First-principles data

According to DFT-PBEsol, stannite-type copper iron tin selenide has a volume of 22.2 Å³/atom.
At the PET-OMat-S (machine-learned potential) level, In2Ga2AlAs5 (R3m, no. 160) shows a volume of 26.1 Å³/atom.
At the PET-MAD-S 1.6+D3(BJ) (machine-learned potential) level, Al2Ga4P3As3 (P1, no. 1) (-1% uniaxial strain along [010]) shows a volume of 21.1 Å³/atom.
According to DFT-PBEsol, V (vanadium metal) (Im-3m, no. 229) (at 1.5 GPa) has a volume of 12.9 Å³/atom. Measurements on V (Im-3m) at ambient pressure find a volume of 13.83 Å³/atom (298 K, diffraction).
At the GFN1-xTB (tight binding) level, GeSi4C5 (P3m1, no. 156) shows a volume of 11.5 Å³/atom.
At the r2SCAN+D3(BJ)-ATM level, β-indium(II) selenide (P63/mmc, no. 194) shows a volume of 29.9 Å³/atom.
According to GFN1-xTB (tight binding), W3AgS3 (P63/m, no. 176) has a volume of 16.9 Å³/atom.
At the PET-MAD-S 1.6 (machine-learned potential) level, Ga2Al2N3Sb (Pm, no. 6) (-0.75% biaxial strain in the (001) plane) shows a volume of 14.5 Å³/atom.
At the PBE+D3(BJ) level, Zn3Bi2S2Cl8 (C2/m) (-1.5% biaxial strain in the (001) plane) shows a volume of 23.3 Å³/atom.
At the EAM (force field) level, L10 FePt (P4/mmm) shows a volume of 12.8 Å³/atom. Measurements on it find a volume of 13.80 Å³/atom (diffraction).
At the DFT (LDA) level, tetragonal pentatungsten trisilicide (+1% uniaxial strain along [001]) shows a volume of 14.1 Å³/atom.
According to DFT-r2SCAN, MgCdPbGeO6 (R3, no. 146) has a volume of 11.6 Å³/atom.
According to GFN1-xTB (tight binding), In6GaAlP8 (Pm) has a volume of 25.2 Å³/atom.
At the DFT-PBEsol level, GaN (gallium mononitride) (+3% biaxial strain in the (0001) plane) shows a volume of 11.9 Å³/atom. Experimentally, unstrained GaN (P63mc) has a volume of 11.52 Å³/atom (diffraction).
At the PET-OMat-S (machine-learned potential) level, Ni2AuIn3 (Cmmm, no. 65) (+2% uniaxial strain along [010]) shows a volume of 19.4 Å³/atom.
According to DFT-PBEsol, BaAl2HfO6 (R32, no. 155) has a volume of 10.8 Å³/atom.